First-principles data

[DFT-PBEsol] Ti2NbCN2 (P-3m1), -3% (0001) biaxial strain (remark: doubtful: the k-mesh, or the interpolation on it, may be too coarse): density of states within about 0.2 eV of the Fermi energy = 0.370 states/eV per atom
[DFT-r2SCAN] CsCl-type InRh: density of states within about 0.2 eV of the Fermi energy = 0.533 states/eV per atom, mean Fermi velocity ⟨v_F⟩ = 4.214 10⁵ m/s
[DFT-PBE] Sn2VSe6, sheet, +1.5% biaxial strain in its plane: density of states within about 0.2 eV of the Fermi energy = 0.491 states/eV per atom, spin polarization near the Fermi level = 52.19 %, highest spin moment of any atom = 1.019 μ_B, strain energy = 3.362 meV/atom, avg. in-plane σ_2D (tension > 0) = 0.952 N/m
[DFT-PBE] D022 VAl3 (I4/mmm) (remark: doubtful): density of states within about 0.2 eV of the Fermi energy = 0.209 states/eV per atom
[DFT-PBE] Si3Ge2Sn (P3m1), -2.4% biaxial strain in the (10-10) plane: density of states within about 0.2 eV of the Fermi energy = 0.099 states/eV per atom, strain energy = 12.46 meV/atom, average in-plane stress (σ_xx + σ_yy)/2 (tensile > 0) = -3.529 GPa
[AM05] Mo (Fm-3m): density of states within about 0.2 eV of the Fermi energy = 1.239 states/eV per atom, mean Fermi velocity ⟨v_F⟩ = 5.628 10⁵ m/s, energy relative to bcc = 444.3 meV/atom
[DFT-PBEsol] FeB (Pnma), -2% biaxial strain in the (010) plane: density of states within about 0.2 eV of the Fermi energy = 0.814 states/eV per atom, spin polarization near the Fermi level = -79.90 %, highest spin moment of any atom = 1.111 μ_B, average in-plane stress (σ_xx + σ_yy)/2 (tensile > 0) = -6.134 GPa [experiment: unstrained FeB (Pnma): ordered moment = 1.1 μB (for Fe, 4 K, magnetisation)]
[DFT (LDA)] GaVCSn (P3m1), at the lattice parameters of GaVCGe: density of states within about 0.2 eV of the Fermi energy = 0.652 states/eV per atom, mean Fermi velocity ⟨v_F⟩ = 2.648 10⁵ m/s
[DFT (LDA)] Ag2AuSn (P3m1) (remark: doubtful): density of states within about 0.2 eV of the Fermi energy = 0.284 states/eV per atom, mean Fermi velocity ⟨v_F⟩ = 11.89 10⁵ m/s
[DFT (LDA)] CrVS4 (P-6m2): density of states within about 0.2 eV of the Fermi energy = 0.494 states/eV per atom, highest spin moment of any atom = 0.000 μ_B
[rev-vdW-DF2] TaReS2Te2 (P-6m2): density of states within about 0.2 eV of the Fermi energy = 0.712 states/eV per atom
[DFT-PBE] VFeNiGe (F-43m) (remark: doubtful): density of states within about 0.2 eV of the Fermi energy = 1.093 states/eV per atom, mean Fermi velocity ⟨v_F⟩ = 1.933 10⁵ m/s, spin polarization near the Fermi level = -41.22 %, highest spin moment of any atom = 1.486 μ_B
[DFT-r2SCAN] ZrVN2 (R-3m), at a pressure of 6 GPa: density of states within about 0.2 eV of the Fermi energy = 0.471 states/eV per atom, mean Fermi velocity ⟨v_F⟩ = 4.413 10⁵ m/s
[optB88-vdW] Co2TiAg (Pmm2), at the lattice parameters of Co2NiAg: density of states within about 0.2 eV of the Fermi energy = 1.164 states/eV per atom, mean Fermi velocity ⟨v_F⟩ = 2.391 10⁵ m/s, spin polarization near the Fermi level = -5.62 %, highest spin moment of any atom = 0.656 μ_B
[PBEsol+D3(BJ)-ATM] LiZrNbAg (Pmm2), +1% biaxial strain in the (100) plane: density of states within about 0.2 eV of the Fermi energy = 0.880 states/eV per atom, average in-plane stress (σ_xx + σ_yy)/2 (tensile > 0) = 1.838 GPa
[rev-vdW-DF2] Cr2PtSe2Te4 (P3m1), +1.5% (0001) biaxial strain: density of states within about 0.2 eV of the Fermi energy = 0.445 states/eV per atom, spin polarization near the Fermi level = 39.70 %, highest spin moment of any atom = 2.848 μ_B, strain energy = 3.439 meV/atom, average in-plane stress (σ_xx + σ_yy)/2 (tensile > 0) = 1.533 GPa
[DFT-PBEsol] Pt6PbSb (P4/mmm), -1.5% uniaxial strain along [110] (remark: doubtful): density of states within about 0.2 eV of the Fermi energy = 0.589 states/eV per atom
[rev-vdW-DF2] HfMoPb2S4 (P-6m2), +1.5% uniaxial strain along [1-100]: density of states within about 0.2 eV of the Fermi energy = 0.541 states/eV per atom, strain energy = 1.729 meV/atom, σ (uniaxial, tension positive) = 1.604 GPa
[DFT (LDA)] NbTi3Si4 (Pmmm), +1.5% equibiaxial strain in (100), other strain components zero: density of states within about 0.2 eV of the Fermi energy = 0.582 states/eV per atom, strain energy = 6.651 meV/atom, average in-plane stress (σ_xx + σ_yy)/2 (tensile > 0) = 4.804 GPa
[DFT-PBEsol] Bi2RuTiO6 (P4/mmm): density of states within about 0.2 eV of the Fermi energy = 0.466 states/eV per atom, spin polarization near the Fermi level = -13.53 %, highest spin moment of any atom = 0.381 μ_B
[DFT-PBEsol] zincblende SnGe, -1.5% (001) biaxial strain: density of states within about 0.2 eV of the Fermi energy = 0.041 states/eV per atom, strain energy = 3.795 meV/atom, average in-plane stress (σ_xx + σ_yy)/2 (tensile > 0) = -1.354 GPa
[DFT (LDA)] MoSnTe4 (P-6m2), on the lattice of MoVTe4: density of states within about 0.2 eV of the Fermi energy = 0.427 states/eV per atom
[PW91] Sr3Hg (Fm-3m), at the lattice parameters of Sr3In: density of states within about 0.2 eV of the Fermi energy = 0.906 states/eV per atom, mean Fermi velocity ⟨v_F⟩ = 3.099 10⁵ m/s
[DFT-r2SCAN] alpha-tungsten silicide, -1% (001) biaxial strain: density of states within about 0.2 eV of the Fermi energy = 0.071 states/eV per atom